{"compound": "YbNaSe2", "space_group": "R-3m", "measured": "volume 24.67 Å³/atom (298 K, diffraction)", "method": "DFT (PBE)", "mean atomic volume [A^3/atom]": 25.2}
{"compound": "AlTaO4 (aluminium tantalate)", "space_group": "P-4m2", "measured": "AlTaO4 (C2/m): volume 11.73 Å³/atom (diffraction)", "method": "PW91", "mean atomic volume [A^3/atom]": 10.1}
{"compound": "ZnCdSSe", "space_group": "P3m1", "system": "(0001) plane strained biaxially by -0.75%", "method": "PBEsol+D3(BJ)+U", "mean atomic volume [A^3/atom]": 22.0}
{"compound": "L21 InMnNi2", "measured": "volume 14.01 Å³/atom (diffraction)", "method": "DFT (r2SCAN)", "mean atomic volume [A^3/atom]": 13.7}